First-principles data

According to DFT-r2SCAN, ZrTaN2 (P4/mmm) has a width of the transparency window above the lowest plasmon of 0.00 eV, an energy width of the hyperbolic regime of 0.00 eV, a chroma √(a*² + b*²) of 6, a CIE 1976 lightness (L*) of 96, a redness (a*) of -1 and a b* of 6.

According to DFT-r2SCAN, Ca₃Ga₃Sn₂O₁₂ (Ia3̄d) has a G of 51 GPa and a tensile modulus of 134 GPa.

At the r2SCAN with the gap of G0W0 from r2SCAN, with independent particles level, LaZnSbO (P4/nmm) (gap: G0W0, wavelength: 248, period: 100, width: 30, height: 150) shows a refractive index n of the film at 248 nm of 1.85 and a film extinction coefficient at 248 nm of 2.70.

According to the Boltzmann equation for a metal (r2SCAN, scaled by Ziman's formula, with PBEsol's spin-orbit correction), Sc2NiPt (Fm-3m) (spin-orbit: if heavy) has a phonon contribution to the resistivity at 77 K from Ziman's formula with the r2SCAN functional and any spin-orbit coupling (SOC) correction of 3.68 μΩ-cm.

At the r2SCAN+rVV10 level, Mg₃Se₂S (Cc) shows a lattice thermal conductivity along the most conductive direction at room temperature (BTE, r2SCAN) of 13.41 W/mK.

At the TASK level, In₄AsP₃ (I4̄2m) shows a calculated offset of the lowest direct gap above the band gap from the TASK meta-GGA of 0.00 eV.

At the DFT-r2SCAN level, ScHfMo₄ (F4̄3m) shows a volume of 18 Å³ per atom.

According to strained cells' stresses (r2SCAN+rVV10), Al2Te2Se (Cc) (temperature: 600, bands: hse06, carriers: electrons, doping: 19) has an AMSET input longitudinal modulus of 56 GPa.

According to DFT-r2SCAN, the (010) surface of LaCoNi4 (Cmmm) has a surface energy γ of 1.9 J/m².

At the phonons at Γ and the response to a field (r2SCAN+rVV10) level, BaCuSiTe₃ (Pc) shows a total (electronic + ionic) dielectric constant passed to AMSET of 11.9 and an effective polar phonon energy of 14 meV.

According to DFT-r2SCAN, Co₂Al₉ (P2₁/c) has a G of 83 GPa and a tensile modulus of 201 GPa.

At the r2SCAN+rVV10 level, the (110) surface of Nd2O2(CO3) (Cmcm) shows a surface energy γ of 0.8 J/m².

At the DFT-r2SCAN level, KNa2GaS3 (P21/c) shows a G of 15 GPa and a tensile modulus of 38 GPa.

According to Boltzmann equation in r2SCAN+U, perovskite dysprosium orthochromite (temperature: 300, grain: 50) has an average phonon linewidth-to-frequency ratio at room temperature from the Boltzmann transport equation with r2SCAN+U of 1.40 % and a relative contribution of phonon coherences to the lattice thermal conductivity at room temperature (BTE, r2SCAN+U) of 3.48 %.

At the DFT-r2SCAN level, rock salt scandium monoarsenide shows a calculated energy gap of 0.0 eV. In the lab, it shows a band gap of 0 eV (metallic, no gap).

At the DFT-r2SCAN level, the (110) face of SiAsN₃ (P2₁) (remark: may be polar) shows a surface energy γ of 1.5 J/m².